First-principles data

Formula, Symmetry, Case, experiment, Theory, Remark, Result
gold silver bismuth selenide AuAgBiSe3, No. 11, -, -, optB86b-vdW, -, density of states within about 0.4 eV of the Fermi level 0.413 states/eV per atom
Zr2NiAsP, P63/mmc, "neutral P-on-As antisite, 30-atom cell", -, PBEsol+DMFT, -, largest lasting moment of a d shell in the paramagnet 0.021 μB; largest instantaneous moment of a d shell 0.968 μB
NiAs-type NbS, P63/mmc, "(10-10) surface, 14.1 Å film", -, hybrid DFT (HSE06), -, theoretical band gap 0.0 eV
HfZr2S3Te3, No. 1, "2D slab, 2 layers thick", -, HSE06+D3(BJ), doubtful, theoretical band gap 0.3 eV
magnesium cadmium zinc telluride MgCdZnTe3, No. 44, "(010)-oriented surface, 4.5 Å thick film", -, r2SCAN+rVV10, -, ionization energy 5.7 eV
Rh2AgSe4, I41/amd, "neutral Ag-on-Rh antisite, 28-atom cell, from the pure elements", -, DFT (PBEsol), -, defect formation energy 1.7 eV
La2CrGa6, Fm-3m, "(110) surface, 12.6 Å film", -, DFT (PBEsol), not the ground state, density of states within about 0.2 eV of the Fermi level 0.532 states/eV per atom; spin polarisation near the Fermi level 25.07 %; largest spin moment on one atom 3.269 μB
zinc vanadium oxide ZnV2O4, No. 160, "neutral vanadium vacancy (Vac_V) (4-fold site), 28-atom supercell, referenced to the pure elements", -, DFT (PBEsol), -, defect formation energy 1.3 eV
Sr-Ca-Zn-Ga compound SrCa2Zn5Ga4, No. 5, -, -, hybrid DFT (HSE06), -, volume 20 Å³/atom
Zr-Ir-Ni-Al compound ZrIrNiAl, No. 216, "(110)-oriented surface, 6.6 Å thick film", -, DFT (PBEsol), -, density of states within about 0.2 eV of the Fermi level 0.582 states/eV per atom
Cd4Zn2Se5Te, No. 156, "neutral Zn on the Cd site (Zn_Cd) (site 3 of 4), 36-atom supercell, referenced to the pure elements", -, PET-OMat-S (machine-learned potential), -, defect formation energy -0.3 eV
Mg-Pt compound MgPt8, No. 139, -, -, DFT (PBEsol), -, volume 15 Å³/atom
BaIrGe, P213, "(001) surface, 6.7 Å film", -, DFT (PBEsol), -, density of states within about 0.2 eV of the Fermi level 0.458 states/eV per atom
Be3ZnS2Se2, No. 35, -, -, vdW-DF-cx, -, theoretical widest gap near the Fermi level 2.462 eV; theoretical gap between filled and empty levels 2.462 eV
rubidium indium sulfide Rb4In2S5, No. 2, -, -, hybrid DFT (HSE06), -, theoretical widest gap near the Fermi level 3.190 eV; theoretical gap between filled and empty levels 3.190 eV
Ca-Ni-Ga compound CaNi2Ga, No. 194, "(10-10)-oriented surface, 10.6 Å thick film", -, r2SCAN+rVV10, -, work function 3.5 eV
InSeO3F(001) surface, No. 2, 6.5 Å thick film, -, vdW-DF3-opt1, -, ionization energy 7.1 eV
Co-Cu-Al compound CoCu2Al, No. 12, "(010)-oriented surface, 4.0 Å thick film", -, r2SCAN+rVV10, -, theoretical band gap 0.0 eV
anatase TiO2, I41/amd, "Y substituting for Ti, 1 in 18", "undoped TiO2 (anatase, I41/amd): band gap 3.2 eV", DD-PBE0, -, theoretical widest gap near the Fermi level 2.536 eV; theoretical gap between filled and empty levels 0.912 eV; net spin moment of the cell 1 μB; largest spin moment on one atom 0.202 μB
ordered Ge0.9Si0.1, No. 82, "neutral H interstitial (H_i), 40-atom supercell", -, DFT (r2SCAN), -, largest shift of a host atom 0.437 Å
Mg2RuH6, Fm-3m, "(111) surface, 11.4 Å film", -, BLYP, doubtful: it includes the strain energy of another functional's geometry, surface energy 0.3 J/m2
Rh2O3(II)-type gallium(III) oxide(010) surface, -, 5.0 Å thick film, -, TM, -, ionization energy 6.5 eV
Ba-Zn-Al compound Ba2ZnAl2, No. 71, "(010)-oriented surface, 6.8 Å thick film", -, DFT (r2SCAN), -, work function 2.6 eV
wurtzite magnesium telluride, -, "Si substituting for Te (Si_Te), 1-in-18 replacement", "undoped MgTe (β, wurtzite, P63mc): band gap 3.49 eV (direct)", DFT (r2SCAN), -, theoretical widest gap near the Fermi level 1.617 eV; theoretical gap between filled and empty levels 0.000 eV
Ti-Mo compound Ti4Mo, No. 87, "(100)-oriented surface, 7.2 Å thick film", -, DFT (r2SCAN), -, surface energy 2.4 J/m2
Na2YScSe4, P2/m, "neutral Y-on-Na antisite (site 1 of 2), 32-atom cell", -, SCAN+rVV10, -, theoretical widest gap near the Fermi level 1.758 eV; theoretical gap between filled and empty levels 0.000 eV
V-Co-Al compound VCo9Al2, No. 123, -, -, DFT (r2SCAN), doubtful, lattice constant a 3.566 Å; lattice constant c 10.69 Å
radium magnesium sulfide RaMg2S3, No. 71, -, -, DFT (PBEsol), -, hole mass (harmonic mean over directions) 0.466 m_e; shear modulus (Hill average) 31.87 GPa; Young's modulus (Hill average) 80.65 GPa; Poisson's ratio (Hill average) 0.265; longitudinal speed of sound in a polycrystal 4.759 km/s
LuSi2NbO8, No. 82, -, -, DFT (r2SCAN), -, lattice constant a 4.710 Å; lattice constant c 10.57 Å
Hf-Ru compound Hf5Ru3, No. 123, "Au substituting for Ru (Au_Ru) (site 1 of 2), 1-in-12 replacement", -, DFT (PBEsol), -, density of states within about 0.4 eV of the Fermi level 0.701 states/eV per atom
In3AlN2AsP, No. 1, -, -, optB88-vdW, doubtful: it includes the strain energy of another functional's geometry, energy of mixing from In3AlN2As2 and In3AlN2P2 in the Pm structure 3.842 meV/atom
In2Al2GaP4As, No. 44, -, -, DFT (r2SCAN), -, volume 23 Å³/atom